Simulation summary

According to r²SCAN+D3(BJ), monoclinic HfMoS4 (Pm) has an electronic density of states near the Fermi level (within about 0.2 eV) of 0.529 states/eV per atom.

At the GGA-PBEsol level, tetragonal SrPtGe3 (I4mm) (+2.4% uniaxial strain along [001]) shows a lowest zone-center optical phonon frequency (negative if imaginary) of 89.62 1/cm.

At the GGA-PBEsol level, tetragonal NaAcPb2Se4 (I4/mmm) (remark: doubtful) shows an ε(0) of 75.9.

At the GGA-PBEsol level, orthorhombic GaAl5P3Sb3 (Pmm2) shows a cell volume per atom of 24.4 Å³ per atom.

According to r²SCAN+SOC, tetragonal WRh4Al3 (P4/mmm) has a ΔEf of -0.88 eV atom⁻¹.

At the MACE-MPA-0 (machine-learned potential) level, monoclinic La3AgO6 (P2/m) shows a ΔEf of -2.80 eV atom⁻¹.

At the vdW-DF3-opt2 level, monoclinic ScHfP2 (C2/m) shows a cell volume per atom of 18.0 Å³ per atom.

At the GGA-PBEsol level, tetragonal SnHg4Se5 (I-4) shows a bulk modulus of 45 GPa.

According to r²SCAN+D4, tetragonal MgCd4O5 (I-4) (-1.5% uniaxial strain along [001]) has a cell volume per atom of 15.1 Å³ per atom.

According to DFT-LDA, tetragonal GeP (I4mm) has a cell volume per atom of 17.2 Å³ per atom. Experiment gives GeP (C2/m) a volume of 20.75 Å³/atom (90 K, diffraction).

At the GGA-PBEsol level, tetragonal In2S2Se (I41md) shows a Voigt–Reuss–Hill shear modulus of 10.60 GPa, a Hill-averaged Young's modulus of 26.49 GPa, a C11 of 39.11 GPa, a C12 of 6.97 GPa, a C13 of 8.50 GPa and a C33 of 33.05 GPa.

At the PET-OMAD-S (machine-learned potential) level, orthorhombic Sn2GeSiO8 (Cmmm) shows a Voigt–Reuss–Hill shear modulus of 115.4 GPa, a Hill-averaged Young's modulus of 294.9 GPa, a Poisson's ratio (Voigt–Reuss–Hill average) of 0.278, a vL (polycrystal) of 7.752 km/s, a transverse sound velocity vt of the polycrystalline aggregate of 4.302 km/s and an elastic Debye temperature θD of 654.8 K.